Computed values

Experimentally, unstrained InN (P63mc) has a volume of 15.39 Å³/atom (diffraction). vdW-DF3-opt1 predicts that cubic InN (under biaxial strain of -2.4% in the (001) plane) has a volume per atom of 15.3 Å^3/atom.